Computed values

When Ga on Ti's site in tetragonal BaTiO3 (P4mm) is calculated with r²SCAN, against HSE06's band edges, the defect's acceptor level, above the valence-band top is 0.37 eV and the defect's deepest level, from the nearer band edge is 0.37 eV. We ran DFT (r2SCAN) on Mg3MoO6 (R-3) and found that its volume is 10.8 Å³/atom. When InSc2Se4 (Cmcm, orthorhombic) is calculated with r²SCAN+rVV10, the elongation of the equilibrium shape is 1.08, the flatness of the equilibrium shape is 1.168, the mean surface energy of the equilibrium shape is 0.55 J/m², the formation energy of a 5 nm particle is -1.398 eV per atom and the sphericity of the equilibrium shape is 0.92. When CuGeSiP3 (Cm, monoclinic) is calculated with the study of doping limits (r²SCAN, against HSE06's band edges), the n-type doping limit below the conduction-band bottom is -0.26 eV, the p-type doping limit above the valence-band top is -1.05 eV and the lower doping limit is -1.05 eV. When the (101) surface of Sr2AlGe3 (Pnma) is calculated with DFT (r2SCAN), the work function is 3.10 eV. We ran r²SCANh on MoMgN2 (P6_3/mmc, hexagonal) and found that its volume is 9.6 Å³/atom. As measured, it has a volume of 9.68 Å³/atom (298 K, diffraction). When Zn2Mo3N (P4_132, cubic) is calculated with DFT (r2SCAN), the volume is 12.9 Å³/atom. We ran DFT (r2SCAN) on Sc8Pd2Pt (C2/m) and found that its computed band gap is 0.00 eV.